## TmFeGe2O7 (C2/m)
PBE+U results
volume: 12.7 Å³ per atom
expt.: TmFeGe2O7 (P21/m): volume = 12.20 Å³/atom (diffraction)

## monoclinic TiZr<sub>2</sub>S<sub>5</sub>Se (Cm, No. 8)
HSE06+D3 results
calculated band gap: 1.23 eV